Calculated properties

Within HSE06 hybrid DFT, Rb3ScTeO6 (space group R-3c, #167) is found to have a theoretical least direct gap of 4.32 eV. LiMgCd2InS5 (space group Pm, #6) was studied in HSE06 hybrid DFT, where its theoretical least direct gap equals 2.39 eV and its theoretical band gap with spin-orbit coupling equals 2.39 eV. Within HSE06 hybrid DFT, HfO2 (space group P-3m1, #164) is found to have a theoretical least direct gap of 6.56 eV and a theoretical band gap with spin-orbit coupling of 6.12 eV. When HfO2 (monoclinic, P21/c) is measured, the smallest direct gap is 5.61 eV (powder, 300 K, diffuse reflectance) and the band gap is 5.7 eV. Within HSE06 hybrid DFT, scheelite CeGeO4 is found to have a theoretical least direct gap of 3.28 eV.